AM05 gives Ca4Au4As3P [Fmm2] a volume of 21.9 Å³/atom.
HSEsol gives CaInVF6 [P312] (-0.75% uniaxial strain along [0001]) a volume of 17.5 Å³/atom.
LDA predicts that MgTe₂ [Pnnm] has a volume of 28.8 Å³/atom. As measured, MgTe2 (Pa-3) has a volume of 28.89 Å³/atom (diffraction).
optPBE-vdW predicts that Ag₂C₂N₂OS [Pm] has a volume of 18.4 Å³/atom.
HISS gives Ba₄CdSn₄Zn₃ [Imm2] a volume of 32.4 Å³/atom.
r²SCAN gives C₆Ta₃TiV₂ [P4mm] a volume of 10.3 Å³/atom.
GGA-PBEsol gives GaOPSr [P3m1] a volume of 19.3 Å³/atom.
PET-OMat-S (machine-learned potential) predicts that Ag₂CaSr [Amm2] has a volume of 29.8 Å³/atom.